First-principles data

PBE run on (112̄0) Zn₂Cu₅ surface [R3̄m], 5.3 Å film finished: mean distance to the nearest neighbour = 2.493 Å, distance between the film's outermost nuclei = 4.106 Å, shortest distance between two atoms = 2.470 Å
PBE+D3 run on zinc-blende GaN [F-43m] finished: computed band gap = 1.80 eV; vs lab value: band gap = 3.23 eV (cubic, 300 K)
PBE run on FeN, slab cut parallel to the (110) plane, about 9 Å thick, with Al for the outermost Fe finished: mean distance to the nearest neighbour = 1.800 Å, height between the outermost atoms = 7.789 Å, distance from a replaced site to the nearest atom of the rest of the film = 1.773 Å
r2SCAN+rVV10 run on Sn₂PbMgO₆ [R3] finished: computed widest gap near the Fermi level = 2.094 eV, computed gap between filled and empty levels = 2.094 eV
PBEsol run on (001) CuCo surface [Pmmn], 20.1 Å film finished: computed band gap = 0.00 eV
PBE run on (112̄0) SnNiAuIn surface [P3m1], 6.2 Å film (remark: doubtful: the k-mesh, or the interpolation on it, may be too coarse) finished: density of states within about 0.2 eV of the Fermi level = 0.525 states/eV per atom
PBE run on AlCuTi₂ [Pmmm] finished: bulk modulus = 117 GPa
PBEsol run on CuBe₃ [C2/m] finished: density of states within about 0.4 eV of the Fermi level = 0.143 states/eV per atom
r2SCAN+D3(BJ) run on MoSeTe [Pnma], free-standing 2D crystal, 3 layers finished: ionization energy = 5.02 eV
PBEsol run on hcp Pb finished: density of states within about 0.2 eV of the Fermi level = 0.546 states/eV per atom
ADP (force field) run on Nb₂Zr [Fmmm] (remark: doubtful: it relaxed to a cell whose proportions differ from the given one's by over 8%) finished: bulk modulus = 139 GPa
PBE0@PBE run on (001) NaPF₆ surface [Fm3̄m], 7.8 Å film finished: electron affinity = 1.51 eV
PBEsol run on TaBaO₃ [Pm3̄m], substitutional Lu impurity at the Ba site, 1 in 8 (remark: doubtful) finished: density of states within about 0.4 eV of the Fermi level = 0.278 states/eV per atom
PET-MAD-S 1.6 (machine-learned potential) run on ZnIrHfCa [F4̄3m] finished: longitudinal speed of sound in a polycrystal = 3.651 km/s, transverse speed of sound in a polycrystal = 1.577 km/s, elastic Debye temperature = 199.5 K
PBE run on (001) ε-InAu₃ surface, 10.3 Å film finished: density of states within about 0.2 eV of the Fermi level = 0.340 states/eV per atom
PBEsol run on TaSi5C6 [P3m1], Al substituting for Si (site 4 of 5), 1 in 20 finished: density of states within about 0.4 eV of the Fermi level = 0.178 states/eV per atom
SevenNet-l3i5+D3(BJ) (machine-learned potential) run on HfSiC₂ [Cmc2₁], neutral C vacancy (next to 3 Hf and 1 Si), under +1.5% of biaxial strain in the (10-10) plane (on the ordered crystal's own axes), 32-atom cell, from the pure elements finished: formation energy = 0.31 eV
PBE run on Ta [Im-3m], (110) surface, 14.1 Å film finished: mean distance to the nearest neighbour = 2.820 Å, distance between the film's outermost nuclei = 11.54 Å, shortest distance between two atoms = 2.795 Å
LDA run on MgCuO2 [I41/amd], neutral Mg vacancy, 32-atom cell finished: density of states within about 0.4 eV of the Fermi level = 0.471 states/eV per atom
RPBE run on GaInTe₂ [R3̄m] finished: density of states within about 0.2 eV of the Fermi level = 0.422 states/eV per atom, mean Fermi velocity = 9.160 10⁵ m/s
PBE+D3(BJ) run on SnTiS₂Se₂ [Pm], free-standing 2D crystal, 2 layers finished: cleavage energy = 0.38 J/m2
PBEsol run on TiHfSi₄ [P2/c] finished: shortest distance between two atoms = 2.507 Å
PET-MAD-S 1.6+D3(BJ) (machine-learned potential) run on zinc-blende GaP [F-43m] finished: bulk modulus = 81 GPa; vs lab value: bulk modulus = 88.7 GPa
PBEsol run on GeSi2 [P-3m1], neutral Si vacancy (next to 1 Ge and 3 Si), 24-atom cell (remark: doubtful) finished: net spin moment of the cell = 0.222 μB, largest spin moment on one atom = 0.036 μB